First-principles data

BaSrAsI in R3m by DFT-PBEsol (remark: without LO-TO splitting) → highest phonon wavenumber at q = 0 (without LO–TO splitting) 146 cm-1
Cd2In in I4/mmm by DFT-PBE → density of states within about 0.2 eV of the Fermi energy 0.356 states/eV per atom, average electron speed at the Fermi level 12.07 10⁵ m/s
ordered Ga0.75Al0.25P in P-4m2 by DFT-PBE → mean atomic volume 21 Å³/atom
LuScTa2O8 in P2 by DFT-PBEsol (remark: doubtful) → harmonic average of the effective mass of holes over crystal directions 2.992 m₀
Mg3H4O5 in P-3m1 by PBE+D3(BJ) → electron effective mass 0.43 m₀
calcite-type AlBO3 in R-3c, +3% biaxial strain in the (0001) plane by DFT-r2SCAN → static k value 9
Ga3AlO6 in Cm, at 5 GPa by PET-OMAD-S+D3(BJ) (machine-learned potential) → mean atomic volume 10 Å³/atom
InAlN2 in Pmc21 by DFT-PBEsol → cell parameter a 3.295 angstrom, unit-cell edge length b 5.758 angstrom, lattice constant c 5.374 angstrom, theoretical density 5.531 g/cm^3, mean NN distance 1.958 angstrom
CdSnO2 in P4/nmm by SCAN → computed band gap 0.0 eV
YAlGa2N4 in I-4, +0.8% [001] uniaxial strain by DFT-r2SCAN → cell parameter a 4.678 angstrom, lattice constant c 9.245 angstrom, theoretical density 5.112 g/cm^3, mean NN distance 1.970 angstrom, d_min(N–first shell) 1.916 angstrom, largest N–ligand distance in the first coordination shell 2.217 angstrom
Ca3SbPO8 in R3m by DFT-PBEsol (remark: doubtful) → harmonic average of the effective mass of holes over crystal directions 3.155 m₀
AlBP2 in P1, Cm configuration by PBE+D3 → mean atomic volume 16 Å³/atom
ScGaGeSiO7 in P1, -3% biaxial strain parallel to (001) by DFT-r2SCAN → mean atomic volume 11 Å³/atom
ordered CsCl0.5Br0.5 in Fm-3m by WC → E_form -2.2 eV per atom
CdP2 (cadmium diphosphide) in P43212, using the ZnP2 cell parameters by HSE06@PBE → computed direct band gap 2.099 eV
rock salt lead selenide in Fm-3m, +2% biaxial strain parallel to (001) by DFT-r2SCAN → mean atomic volume 30 Å³/atom; vs experimental value: unstrained PbSe (Fm-3m): volume = 28.71 Å³/atom (diffraction)
Zr4HfO10 in R-3m, -1% biaxial strain in the (0001) plane by HSEsol → computed direct band gap 5.364 eV
Ba2S3 in I41md, +1.5% uniaxial strain along [001] by vdW-DF-cx → electron effective mass 0.59 m₀
TaNbO5 in P2/m, +2.25% biaxial strain parallel to (001) by GLLB-SC → computed direct band gap 4.819 eV
ZrN (zirconium nitride) in P63/mmc, -0.5% [0001] uniaxial strain by DFT-PBEsol → mean atomic volume 12 Å³/atom; vs experimental value: unstrained ZrN (Fm-3m): volume = 11.99 Å³/atom (diffraction)
CoNb3S6 in P6322, +1.5% biaxial strain parallel to (0001) by DFT-PBEsol → mean atomic volume 16 Å³/atom
CoCl2 (cobalt chloride), free-standing 2D crystal, uniaxially strained by -0.75% along a shortest lattice vector by DFT-r2SCAN (remark: without LO-TO splitting) → highest phonon wavenumber at q = 0 (without LO–TO splitting) 267 cm-1
CsTlHBr in P4mm by DFT-r2SCAN → harmonic average of the effective mass of holes over crystal directions 0.775 m₀
HfSSe in C2/m, +0.75% shear strain between [010] and [001] by PBE+D3(BJ) → mean NN distance 2.577 angstrom, d_min(Hf–first shell) 2.537 angstrom, largest Hf–ligand distance in the first coordination shell 2.663 angstrom
Ge5Si7 in P3m1, -2% uniaxial strain along [1-100] by Tersoff (force field) → mean atomic volume 21 Å³/atom
Cu2PdSn in F-43m, using the Cu2NiSn cell parameters by DFT-PBEsol → density of states within about 0.2 eV of the Fermi energy 0.284 states/eV per atom, average electron speed at the Fermi level 11.32 10⁵ m/s
Ge2SSeTe2 in C2/m by DFT-PBE → density of states within about 0.4 eV of the Fermi energy 0.352 states/eV per atom
SnSi3C4 in P3m1, -1.5% biaxial strain in the (0001) plane by GFN1-xTB (tight binding) → mean atomic volume 11 Å³/atom
ordered Mg0.5Zn0.5O in R-3m, ordered, space group R-3m, 12% unlike pairs by MACE-MPA-0+D3(BJ) (machine-learned potential) → E_rel (reference: R-3m ordering, 25% unlike pairs) -1.882 meV/atom
Ba3Ti2SnO9 in Amm2, +1.6% [001] uniaxial strain by DFT-PBE → electron effective mass 2.66 m₀
hexagonal close-packed tin by rev-vdW-DF2 → density of states within about 0.4 eV of the Fermi energy 0.567 states/eV per atom
FePtNi6 in P4/mmm by DFT-PBE → density of states within about 0.2 eV of the Fermi energy 1.264 states/eV per atom, spin polarization near EF -67.07 %, maximum local spin moment 2.873 Bohr magnetons